Computed values

Compound & Space group & observed & Method & Remark & Result \\
\hline
half-Heusler MnPtSn & F-43m & ordered moment 3.52 μB (cubic half-Heusler, for Mn, 2 K, powder neutron diffraction) & PBE+D3 & - & spin moment of Mn 3.66 μB \\
orthorhombic barium bromide & Pnma, #62 & volume 33.90 Å³/atom (diffraction) & r²SCAN+D3 & - & volume 33.8 Å³/atom \\
Ba9SrTi10O30 & P4 & - & RPBE & - & lattice constant a 8.882 Å; lattice constant c 8.931 Å \\
molybdenum pentafluoride (MoF$_5$) & C2/m, #12 & - & RPBE & it relaxed far from the starting structure & calculated band gap 0.43 eV \\